First-principles data

With PBEsol, we obtain for TiHfGe4 [Amm2, No. 38] a lattice constant a of 3.717 Å, a lattice constant b of 3.719 Å, a lattice constant c of 14.43 Å, a density of 8.606 g/cm³, a mean distance to the nearest neighbour of 2.637 Å and a shortest distance between two atoms of 2.582 Å. With mBEEF, we obtain for the (010) surface of CaTa2O6 [C2/m] (7.6 Å film) an electron affinity of 2.71 eV. Calculations on Au6Pd3Mn2 (001) [C2/m, No. 12] (9.8 Å film) with optB86b-vdW yield a calculated band gap of 0.00 eV. With HSE06, we obtain for AgYSe2 (100) [P-42_1m, No. 113] (16.6 Å film) a calculated smallest direct gap of 2.090 eV. Calculations on Heusler Pd2MgSb with HSE06 (remark: doubtful: it includes the strain energy of another functional's geometry) yield an energy of formation of -0.79 eV per atom. Calculations on germanium-site antimony (Sb_Ge) in Ni3PtGeSi3 [R3, No. 146] (1 in 4) with SG4 (remark: doubtful: it includes the strain energy of another functional's geometry) yield a substitution energy of 0.76 eV. With MS-B86bl, we obtain for calcium-site lanthanum (La_Ca) in CaC6 [R-3m, No. 166] (1 in 8) (remark: doubtful: it includes the strain energy of another functional's geometry) a substitution energy of -0.61 eV. Calculations on As substituting for N (site 2 of 2) in CaSiN2 [Pna21] (1 in 16) with HSE06 yield a calculated widest gap near the Fermi level of 3.875 eV and a calculated gap between filled and empty levels of 3.875 eV. Experiment gives undoped CaSiN2 (orthorhombic, Pbca) an optical gap of 4.16 eV (approximate value, diffuse reflection spectrum). Calculations on a neutral W vacancy in WRu3Ge4 [R3] (32-atom cell) with HISS yield a density of states within about 0.4 eV of the Fermi level of 0.370 states/eV per atom. With HSE06, we obtain for tin-site antimony (Sb_Sn) in a sheet of SnInTe (1 in 8) (remark: doubtful) a work function of 4.02 eV. Calculations on Fe3CoNi3 [R3m] with MEAM (force field) yield a volume of 11.4 Å³ per atom. Calculations on indium-site lead (Pb_In) in InCuTe2 [I-42d, No. 122] (1 in 8) with HSE06 yield a calculated widest gap near the Fermi level of 0.230 eV and a calculated gap between filled and empty levels of 0.000 eV. In experiments on undoped InCuTe2 (I-42d), the band gap is 1.06 eV. Calculations on Li substituting for Zn in CsRb3Zn2Sn2 [Pm] (1 in 8) with vdW-DF2 (remark: doubtful: the moment doesn't fit the electron count, so bands are partly filled on this k-mesh) yield a net spin moment of the cell of 0.655 μB and a largest spin moment on one atom of 0.086 μB. With r²SCAN+rVV10, we obtain for the neutral nitrogen interstitial (N_i) in In5PdCa [P4/mmm, No. 123] (28-atom cell) a density of states within about 0.4 eV of the Fermi level of 0.343 states/eV per atom. With HSE06, we obtain for a neutral missing silicon atom (v_Si) (5-fold site) in Au8Ca3Si3 [P-1, No. 2] (28-atom cell, from the pure elements) (remark: doubtful: it includes the strain energy of another functional's geometry) a defect formation energy of 0.58 eV. With PET-MAD-S 1.6 (machine-learned potential), we obtain for a neutral Rh vacancy (next to 12 Rh) in Rh7Al [Fm-3m] (32-atom cell, Al-rich) a defect formation energy of 2.29 eV.